Computed values

Compound  Space group  Functional  Result
Na2RaCdAs2  Pmc21  r²SCAN+rVV10  shear modulus 14 GPa; Young's modulus 37 GPa
AlCa2P2Re  #72  vdW-DF3-opt2  average volume per atom 18 Å³/atom
Ag2Sc  #139  r²SCAN  average volume per atom 19 Å³/atom
CeCs2I6Na  #225  the Hubbard-I limit (on PBEsol, with multiplets scaled to measurement)  valence state of the f-block ion (Hubbard-I limit) 3; VB → f electron transfer energy in the Hubbard-I limit 4.6 eV
BiNi3S2Sn  #166  r²SCAN  theoretical Eg 0.0 eV
CCl2W2  #166  HSE  theoretical Eg 0.9 eV
Ba2O9SrY4  #146  r²SCAN  ρ_calc 5.37 g/cc; E_hull (compound itself excluded from the hull) 24 meV per atom; cohesive energy 6.48 eV atom⁻¹
AgFe2O4  #10  r²SCAN  largest atomic magnetic moment 3.90 μ_B; Js 0.91 T